We ran LDA on BiBr3 in C2/m and found that its calculated E_gap is 2.56 eV. When tetragonal titanium vanadium oxide TiVO4 in I-4m2, #119 is calculated with HSE03, the total magnetic moment per atom is 0.17 μB/atom. We ran LDA on GaAlAsSb in P3m1 (remark: without LO-TO splitting) and found that its highest phonon wavenumber at q = 0 (without LO–TO splitting) is 331 cm⁻¹. When Cd2SnO4 in Pbam is calculated with r2SCAN, the cell volume per atom is 12.7 A^3/atom. In the lab, it shows a volume of 12.51 Å³/atom (diffraction). When the (111) surface plane of cubic CuAl3 intermetallic in Pm-3m, #221 (6.7 Å film) is calculated with PET-OMAD-S (machine-learned potential), the E_surf is 0.88 J/m². When PdPtNi2Ge2Si2 in Pm is calculated with PBE, the N(E) within ~0.4 eV of EF is 0.290 states/eV per atom. We ran PBEsol on the (11-20) surface plane of trigonal calcium zinc antimonide CaZn2Sb2 in P-3m1, #164 (6.7 Å film) and found that its IP is 4.00 eV. When the (001) surface plane of orthorhombic In in Cmce, #64 (7.6 Å film) is calculated with PBE (remark: doubtful), the N(E) within ~0.2 eV of EF is 0.441 states/eV per atom.